Calculated properties

compound & space group & system & theory & remark & result & lab value \\
\hline
tetragonal PbTiO3 & P4mm & - & HSE06 & - & calculated widest gap near the Fermi level 3.003 eV; calculated gap between filled and empty levels 3.003 eV & - \\
GdH$_2$O$_2$Cl & No. 11 & Zr incorporated on the Gd sublattice, 1 in 4 & PBEsol & - & calculated widest gap near the Fermi level 3.697 eV; calculated gap between filled and empty levels 0.000 eV & - \\
Ba$_3$CaFe$_2$O$_9$ & No. 164 & - & vdW-DF-C09 & - & calculated widest gap near the Fermi level 0.667 eV; calculated gap between filled and empty levels 0.667 eV & - \\
LaFBrI & No. 160 & Te incorporated on the I sublattice, 1 in 7 & PBE0 & - & calculated widest gap near the Fermi level 2.236 eV; net spin moment of the cell 1 μB; largest spin moment on one atom 0.531 μB & - \\
CaIn2PbBr6 & R3 & neutral Br-on-In antisite (site 2 of 2), 30-atom cell & HSE06 & doubtful & calculated widest gap near the Fermi level 1.828 eV & - \\
Pb$_3$Cd$_3$S$_5$Se & No. 1 & neutral S-on-Pb antisite (site 1 of 3), 24-atom cell & rev-vdW-DF2 & - & calculated widest gap near the Fermi level 0.718 eV; calculated gap between filled and empty levels 0.718 eV & - \\
PbCd3Se2Te2 & Cm & Bi substituting for Te (next to 4 Cd), 1 in 8 & HSE06 & doubtful: the k-mesh, or the interpolation on it, may be too coarse & calculated widest gap near the Fermi level 1.043 eV & - \\
CaScCuSe$_3$ & No. 63 & Pb incorporated on the Cu sublattice, 1 in 6 & HSE06 & - & calculated widest gap near the Fermi level 1.428 eV; calculated gap between filled and empty levels 0.000 eV & - \\
CsY2F7 & Cmmm & Cl substituting for F (site 2 of 3), 1 in 21 & r²SCAN+D3(BJ) & - & calculated widest gap near the Fermi level 7.006 eV; calculated gap between filled and empty levels 7.006 eV & - \\
CaMg$_2$Ti$_2$O$_7$ & No. 44 & neutral Ti vacancy, 24-atom cell & r²SCAN+rVV10 & - & calculated widest gap near the Fermi level 1.668 eV; calculated gap between filled and empty levels 0.405 eV & - \\
α-arsenic telluride & - & - & HSE06 & - & calculated widest gap near the Fermi level 0.827 eV; calculated gap between filled and empty levels 0.827 eV & band gap 1.0 eV (298 K) \\
ordered ZnS$_{0.25}$Se$_{0.75}$ & No. 215 & - & PBEsol & - & calculated widest gap near the Fermi level 1.394 eV; calculated gap between filled and empty levels 1.394 eV & - \\
zinc tantalate & No. 136 & Cr incorporated on the Zn sublattice, 1 in 4 & r²SCAN+rVV10 & - & calculated widest gap near the Fermi level 1.539 eV; calculated gap between filled and empty levels 0.000 eV & undoped ZnTa2O6 (Pbcn): band gap 4.36 eV \\
cubic calcium metasilicate perovskite & - & Pb incorporated on the Ca sublattice, 7.14% Pb & HSE06 & - & calculated widest gap near the Fermi level 5.662 eV; calculated gap between filled and empty levels 5.662 eV & - \\
AlB$_5$P$_5$As & No. 6 & - & HSE06 & - & calculated widest gap near the Fermi level 0.603 eV; calculated gap between filled and empty levels 0.603 eV & - \\
Ge3SiC4 & P-6m2 & - & rVV10 & - & calculated widest gap near the Fermi level 1.494 eV; calculated gap between filled and empty levels 1.494 eV & - \\
ordered InP$_{0.5}$As$_{0.5}$ & No. 24 & Cd incorporated on the In sublattice (site 2 of 3), 1 in 16 & r²SCAN+rVV10 & - & calculated widest gap near the Fermi level 0.507 eV; calculated gap between filled and empty levels 0.000 eV & - \\
AgCd2AlO4 & I-42m & Zn substituting for Cd, 1 in 8 & HISS+SOC & - & calculated widest gap near the Fermi level 2.244 eV; calculated gap between filled and empty levels 2.244 eV & - \\
ScInS3 & - & neutral S vacancy (next to 2 In and 1 Sc) in a sheet, 20-atom cell & PBEsol & - & calculated widest gap near the Fermi level 1.296 eV; calculated gap between filled and empty levels 1.296 eV & - \\
In2Al2AsSb3 & P1 & neutral As-on-Sb antisite (next to 3 Al and 1 In), 32-atom cell & HSE06 & - & calculated widest gap near the Fermi level 0.791 eV; calculated gap between filled and empty levels 0.791 eV & - \\
In$_2$Al$_3$As$_3$Sb$_2$ & No. 44 & - & AM05 & - & calculated widest gap near the Fermi level 0.343 eV; calculated gap between filled and empty levels 0.343 eV & - \\
Ra$_2$ScCuO$_4$ & No. 123 & Mn incorporated on the Sc sublattice, 1 in 4 & DSH & - & calculated widest gap near the Fermi level 4.856 eV; calculated gap between filled and empty levels 4.856 eV; net spin moment of the cell 4 μB; largest spin moment on one atom 3.671 μB & - \\
kagome-staircase nickel orthovanadate & - & In incorporated on the Ni sublattice (site 2 of 2), 1 in 6 & optB88-vdW & - & calculated widest gap near the Fermi level 0.692 eV; calculated gap between filled and empty levels 0.000 eV & undoped Ni3V2O8 (Kagome staircase, commensurate antiferromagnetic state, Cmce): band gap 2.35 eV (single crystal, 1.6 K, optical absorption) \\
barium gallate & No. 9 & Sn incorporated on the Ga sublattice (site 1 of 2), 1 in 8 & PBEsol & - & calculated widest gap near the Fermi level 1.583 eV; calculated gap between filled and empty levels 0.065 eV & - \\
rhombohedral ordered GeS0.25Se0.25Te0.5 & #160 & neutral V_Se center, 32-atom supercell & HSE06 & - & calculated widest gap near the Fermi level 0.260 eV; calculated gap between filled and empty levels 0.000 eV & - \\
Pb5CdS6 & P-3m1 & neutral Pb-on-S antisite (site 2 of 3), 36-atom cell & r2SCAN & - & calculated widest gap near the Fermi level 0.250 eV; calculated gap between filled and empty levels 0.000 eV & - \\
Cd3Zn2S3Te2 & Cm & Hg substituting for Cd (site 2 of 3), 1 in 9 & WC & - & calculated widest gap near the Fermi level 0.321 eV; calculated gap between filled and empty levels 0.321 eV & - \\
1T-tin diselenide & - & Ti incorporated on the Sn sublattice, 1 in 9 & HSE06 & - & calculated widest gap near the Fermi level 1.023 eV; calculated gap between filled and empty levels 1.023 eV & undoped SnSe2 (P-3m1): band gap 1.2 eV (300 K, optical absorption) \\
PbSn$_2$ZnS$_4$ & No. 1 & - & HSE06 & - & calculated widest gap near the Fermi level 1.605 eV; calculated gap between filled and empty levels 1.605 eV & - \\
BaTeSe$_2$ & No. 15 & - & HSE06 & - & calculated widest gap near the Fermi level 0.915 eV; calculated gap between filled and empty levels 0.915 eV & - \\
lithium orthoniobate & No. 217 & - & PBEsol+SOC & - & calculated widest gap near the Fermi level 4.062 eV; calculated gap between filled and empty levels 4.062 eV & - \\
ScGa4Al3N8 & Cm & - & GW (G₀W₀@r²SCAN) & - & calculated widest gap near the Fermi level 4.194 eV; calculated gap between filled and empty levels 4.194 eV & - \\